Calculations on an Al substitutional on Ga (Al_Ga) (12-fold site) in AgGa6 (space group P4/mmm, No. 123) (1-in-24 replacement) with rev-vdW-DF2 yield a density of states within about 0.4 eV of the Fermi level of 0.366 states/eV per atom.
With SCAN+rVV10, we obtain for the YIrGa(001) surface (space group Pnma, No. 62) (t_film = 11.5 Å) a density of states within about 0.2 eV of the Fermi level of 0.624 states/eV per atom.
With r2SCAN, we obtain for a slab model of the (11-20) surface of Au2InSn (thickness: approx. 8 Å, indexing: ordered cell, substitution: Ag for outermost In) a work function of 4.47 eV.
Calculations on perovskite strontium stannate (space group Pnma, No. 62) with HSE06 yield a calculated widest gap near the Fermi level of 3.554 eV and a calculated gap between filled and empty levels of 3.554 eV. Measurements on it find an optical gap of 3.88 eV (orthorhombic, powder, UV-Vis reflectance).
Calculations on neutral H at an interstitial site (H_i) in RuNiAl12 (space group Amm2, No. 38) (supercell of 28 atoms) with HSE06 yield a density of states within about 0.4 eV of the Fermi level of 0.334 states/eV per atom.
With PET-OMAD-S+D3(BJ) (machine-learned potential), we obtain for Ba3V2O8 (space group R-3m) a volume of 15.1 Å³/atom. Experimentally, Ba3V2O8 (R-3m) has a volume of 15.79 Å³/atom (diffraction).
Calculations on the YFe2Ge2(100) surface (space group I4/mmm, No. 139) (t_film = 3.9 Å) with PBEsol yield a mean distance to the nearest neighbour of 2.429 Å, a distance between the film's outermost nuclei of 2.859 Å and a shortest distance between two atoms of 2.361 Å.
Calculations on Pt at a substitutional site (Pt_Cr) in alpha-chromium (1-in-32 replacement) with r2SCAN (remark: doubtful: the cells may be in different spin or electronic states, so their differences needn't come from the stated change) yield a density of states within about 0.4 eV of the Fermi level of 0.230 states/eV per atom.